{"formula": "alpha-SnO", "sg": "P4/nmm", "xc": "r2SCAN+U+rVV10", "shear modulus [GPa]": 29.8, "Young's modulus [GPa]": 73.6}
{"formula": "MgRu₂Se₅", "sg": "#12", "xc": "r2SCAN+rVV10", "net moment [μB/atom]": 0.00}
{"formula": "CuIr₃O₈", "sg": "#71", "xc": "DFT-r2SCAN", "remark": "the magnetic order is undecided", "net moment [μB/atom]": 0.19}
{"formula": "K₂BaBi₃MnFe₅O₁₅", "sg": "#2", "xc": "DFT-r2SCAN", "bulk modulus [GPa]": 71}
{"formula": "PtGeTe", "sg": "#29", "xc": "r2SCAN+rVV10", "calculated band gap [eV]": 0.20}
{"formula": "Sr₃C₄Te", "sg": "#12", "case": "(1 1 2) face", "xc": "r2SCAN+rVV10", "ionization energy [eV]": 4.40}
{"formula": "LiZn2GaSe4", "sg": "I-42m", "xc": "r2SCAN+rVV10", "density [g/cm³]": 4.81, "energy above competing phases [meV/atom]": 3, "cohesive energy [eV/atom]": 3.29}
{"formula": "β-SeO₂", "sg": "#26", "xc": "r2SCAN+rVV10", "volume [Å³/atom]": 13.9, "experiment": "SeO2 (P42/mbc): volume = 14.75 Å³/atom (286 K, diffraction)"}
{"formula": "Nb₂SiO₇", "sg": "#127", "xc": "r2SCAN+rVV10", "volume [Å³/atom]": 12.2}
{"formula": "Sc2Co2In", "sg": "P4/mbm", "xc": "DFT-r2SCAN", "volume [Å³/atom]": 17.4}
{"formula": "AgNiPS₄", "sg": "#11", "xc": "r2SCAN+rVV10", "volume [Å³/atom]": 19.0}
{"formula": "Pd₃Sb₂S₆", "sg": "#166", "case": "spin-unpolarized", "xc": "vdW-DF3-opt2", "calculated band gap [eV]": 0.72}